Na5Al3F14 (P4/mnc): calculated and measured properties

### Formation energy
| source | value | notes |
|---|---|---|
| PBE0 | -3.398 eV/atom | calculated |
| r2SCAN+D4 | -3.538 eV/atom | calculated |
| rev-vdW-DF2 | -3.362 eV/atom | calculated |
| DFT (PBEsol) | -3.245 eV/atom | calculated |
| r2SCAN meta-GGA | -3.52 eV/atom | calculated |
| r2SCANh | -3.559 eV/atom | calculated |
| RPBE | -3.124 eV/atom | calculated |
| vdW-DF2 | -3.544 eV/atom | calculated |
| DFT (PBE) | -3.226 eV/atom | calculated |
| HSE06 hybrid DFT | -3.387 eV/atom | calculated |
| optB86b-vdW | -3.38 eV/atom | calculated |
| DFT-LDA | -3.468 eV/atom | calculated |
| SCAN | -3.555 eV/atom | calculated |
| BEEF-vdW, with its ensemble's spread | -3.362 eV/atom | calculated |
| measured | -7580 kJ/mol, or -3.57 eV/atom | formation enthalpy, 298 K, thermochemical tables |
| measured | -7581.4 kJ/mol, or -3.5716 eV/atom | formation enthalpy, chiolite, single crystal, 298.15 K, solid-electrolyte emf |

### Lattice constant a
| source | value | notes |
|---|---|---|
| DFT-LDA | 6.841 Å | calculated |
| optB86b-vdW | 7.015 Å | calculated |
| PBE0 | 7.043 Å | calculated |
| BEEF-vdW | 7.161 Å | calculated |
| PBE+D3 | 7.042 Å | calculated |
| HSE06 hybrid DFT | 7.042 Å | calculated |
| MS2 | 6.974 Å | calculated |
| revPBE+D3 | 7.084 Å | calculated |
| DFT (PBEsol) | 7.019 Å | calculated |
| r2SCANh | 6.938 Å | calculated |
| LAK | 6.922 Å | calculated |
| r2SCAN meta-GGA | 6.952 Å | calculated |
| DFT (PBE) | 7.136 Å | calculated |
| r2SCAN+rVV10 | 6.909 Å | calculated |
| measured | 7.01 Å | chiolite |

### Lattice constant c
| source | value | notes |
|---|---|---|
| r2SCAN-L | 10.36 Å | calculated |
| PBE0 | 10.45 Å | calculated |
| r2SCAN meta-GGA | 10.38 Å | calculated |
| HSE06+D3 | 10.3 Å | calculated |
| PBE+D3 | 10.45 Å | calculated |
| DFT-LDA | 10.18 Å | calculated |
| AM05 | 10.54 Å | calculated |
| rev-vdW-DF2 | 10.47 Å | calculated |
| DFT (PBE) | 10.57 Å | calculated |
| revTPSS | 10.53 Å | calculated |
| LAK | 10.28 Å | calculated |
| DFT (PBEsol) | 10.43 Å | calculated |
| vdW-DF3-opt2 | 10.43 Å | calculated |
| r2SCAN+rVV10 | 10.32 Å | calculated |
| measured | 10.402 Å | chiolite, single crystal, 298 K, X-ray diffraction |
| measured | 10.41 Å | chiolite |
| measured | 10.39 Å | chiolite, powder, 298 K, X-ray diffraction |

### Volume
| source | value | notes |
|---|---|---|
| r2SCAN meta-GGA | 11.4 Å³/atom | calculated |
| HSE06 hybrid DFT | 11.77 Å³/atom | calculated |
| r2SCANh | 11.32 Å³/atom | calculated |
| vdW-DF2 | 12.12 Å³/atom | calculated |
| LAK | 11.19 Å³/atom | calculated |
| r2SCAN0 | 11.23 Å³/atom | calculated |
| r2SCAN+rVV10 | 11.19 Å³/atom | calculated |
| DFT (PBEsol) | 11.68 Å³/atom | calculated |
| DFT (PBE) | 12.23 Å³/atom | calculated |
| r2SCAN+D3 | 11.21 Å³/atom | calculated |
| PBE0 | 11.78 Å³/atom | calculated |
| MACE-MPA-0 (a learned potential that was trained on PBE), at its own relaxed structure and not DFT's | 12.27 Å³/atom | calculated |
| optB88-vdW | 11.66 Å³/atom | calculated |
| OFR2 | 11.36 Å³/atom | calculated |
| measured | 11.63 Å³/atom | diffraction |

### Density
| source | value | notes |
|---|---|---|
| r2SCAN meta-GGA | 3.06 g/cm³ | calculated |
| r2SCAN+rVV10 | 3.12 g/cm³ | calculated |
| measured | 3 g/cm³ | chiolite, measured specific gravity |
| measured | 2.998 g/cm³ | chiolite |
| measured | 2.9 g/cm³ | chiolite |